Calculated properties

crystal & symmetry & case & method & remark & result & observed \\
\hline
TaSr$_{2}$NO$_{3}$ & Immm, #71 & -1.5% biaxial strain in the (001) plane & revTPSS & - & calculated lowest direct band-gap energy E$_{dir}$ 0.611 eV & - \\
NaHCl$_{2}$ & Pnnm, #58 & +3% uniaxial strain along [010] & GW (G0W0@PBEsol) & - & calculated lowest direct band-gap energy E$_{dir}$ 8.240 eV & - \\
TaAlCa$_{2}$O$_{6}$ & Fm$\bar{3}$m, #225 & on the lattice of Sr2AlTaO6 & HLE17 & - & calculated lowest direct band-gap energy E$_{dir}$ 3.756 eV & - \\
C$_{6}$Al$_{2}$Cl$_{10}$N$_{2}$S$_{4}$ & P$\bar{1}$, #2 & +1% uniaxial strain along [001] & r2SCAN+D3(BJ) & - & calculated lowest direct band-gap energy E$_{dir}$ 0.925 eV & - \\
ordered RbTe$_{0.5}$Se$_{0.5}$S$_{2}$ & P1, #1 & -1.2% uniaxial strain along [001] & LDA & - & calculated lowest direct band-gap energy E$_{dir}$ 1.274 eV & - \\
Ge$_{2}$PN$_{3}$ & P2$_{1}$, #4 & - & evGW0@r2SCAN & - & calculated lowest direct band-gap energy E$_{dir}$ 2.444 eV; median optical excitation energy 5.811 eV & - \\
AuAg$_{2}$KS$_{2}$ & C2/c, #15 & - & r2SCANh & - & calculated lowest direct band-gap energy E$_{dir}$ 2.399 eV & - \\
BN & P$\bar{6}$m2, #187 & - & DD-r2SCANH & - & calculated lowest direct band-gap energy E$_{dir}$ 6.895 eV & BN (hexagonal (layered), P63/mmc): smallest direct gap = 6.42 eV (film, 300 K, photocurrent excitation spectroscopy) \\
BeZn2Se2Te & P3m1 & +1.5% biaxial strain in the (10-10) plane & DD-r2SCANH & - & calculated lowest direct band-gap energy E$_{dir}$ 1.713 eV & - \\
Na$_{2}$CsAsSe$_{4}$ & I$\bar{4}$2m, #121 & on the lattice of CsNa2SbSe4 & HSE06 & - & calculated lowest direct band-gap energy E$_{dir}$ 2.493 eV & - \\
Pb$_{4}$SbAsBr$_{2}$ & I$\bar{4}$m2, #119 & +4.5% biaxial strain in the (001) plane, other dimensions held & HSE06 & - & calculated lowest direct band-gap energy E$_{dir}$ 0.427 eV & - \\
ordered TiBr$_{2.5}$I$_{0.5}$ & Amm2, #38 & - & HSE06+D3 & - & calculated lowest direct band-gap energy E$_{dir}$ 1.644 eV & - \\
Al$_{2}$In$_{3}$BP$_{6}$ & P3m1, #156 & at 6 GPa & r²SCAN & doubtful: the gap is so narrow that the bands may be crossed or inverted & calculated lowest direct band-gap energy E$_{dir}$ 0.109 eV & - \\
MnAlB & C2/m & +1.2% biaxial strain in the (001) plane & r2SCAN+rVV10 & doubtful: the gap is so narrow that the bands may be crossed or inverted & calculated lowest direct band-gap energy E$_{dir}$ 0.546 eV & - \\
Hf3Pt2NiSi3 & Imm2 & - & TASK & - & calculated lowest direct band-gap energy E$_{dir}$ 1.231 eV & - \\
In3GaP4 & I-42m & on the lattice of In3GaAs4 & GGA-PBEsol & doubtful: the gap is so narrow that the bands may be crossed or inverted & calculated lowest direct band-gap energy E$_{dir}$ 0.143 eV & In0.75Ga0.25P (P63mc): band gap = 1.6 eV (nanostructure, 10 K, photoluminescence assigned to band-to-band emission) \\